Simulation summary

In<sub>Si</sub> (site 1 of 2) in TiMo<sub>2</sub>Si<sub>2</sub>C<sub>5</sub> in P3m1 (1 in 8) was studied in HSE06 hybrid DFT, where its substitution energy equals 2.7 eV.

Within MS0, C<sub>B</sub> in VW<sub>2</sub>B<sub>2</sub> in P4/mbm (1 in 12) is found to have a density of states within about 0.4 eV of the Fermi level of 0.422 states/eV per atom.

Co<sub>2</sub>HfSi<sub>2</sub> in Fmmm was studied in HSE06 hybrid DFT, where its volume equals 13 Å³ per atom.

A 2D form of Bi<sub>2</sub>Sb<sub>2</sub>S<sub>3</sub>Te<sub>3</sub> in Pm (1 layer) was studied in HSE06+D3(BJ), where its mean electron mass equals 0.16 electron masses.

Mg<sub>3</sub>Rh<sub>3</sub>In in R-3m was studied in DFT (PBEsol), where its density of states within about 0.4 eV of the Fermi level equals 0.304 states/eV per atom, its shear modulus (Hill average) equals 62.47 GPa, its Young's modulus (Hill average) equals 158.5 GPa, its elastic constant C11 equals 211.1 GPa, its elastic constant C12 equals 79.38 GPa and its elastic constant C13 equals 68.25 GPa.

Within N12, a (010)-oriented Rh<sub>6</sub>NiAl<sub>5</sub> surface in Cmmm (12.6 Å film) is found to have a net moment of 0.1 μB per atom.

TaSnPtS<sub>6</sub> in Cm was studied in HSEsol, where its calculated band gap equals 0.0 eV.

Within DFT-LDA, Ca<sub>2</sub>AgGa<sub>3</sub>Al<sub>4</sub> in P-4m2 is found to have a density of states within about 0.4 eV of the Fermi level of 0.285 states/eV per atom.

Zr<sub>2</sub>ZnAl in Amm2 was studied in DFT (PBEsol), where its density of states within about 0.2 eV of the Fermi level equals 1.204 states/eV per atom, its mean Fermi velocity equals 2.848 10⁵ m/s, its shear modulus (Hill average) equals 60.10 GPa, its Young's modulus (Hill average) equals 152.7 GPa, its Poisson's ratio (Hill average) equals 0.270 and its longitudinal speed of sound in a polycrystal equals 5.612 km/s.

Sc<sub>5</sub>Ge<sub>3</sub> in P6<sub>3</sub>/mcm was studied in HSE06 hybrid DFT, where its density of states within about 0.4 eV of the Fermi level equals 0.390 states/eV per atom.

In the lab, undoped Zn3Ta2O8 (C2/c) shows a band gap of 4.5 eV (powder, UV-Vis diffuse reflectance). Zr<sub>Ta</sub> in Zn<sub>3</sub>Ta<sub>2</sub>O<sub>8</sub> in C2/c (1 in 4) was studied in HSE06 hybrid DFT, where its calculated widest gap near the Fermi level equals 4.902 eV, its calculated gap between filled and empty levels equals 0.262 eV, its net spin moment of the cell equals 1 μB and its largest spin moment on one atom equals 0.486 μB.

Within DFT-LDA, a (10-11)-oriented Pt<sub>7</sub>Ag<sub>6</sub> surface in R-3m (4.5 Å film) is found to have a density of states within about 0.2 eV of the Fermi level of 0.939 states/eV per atom.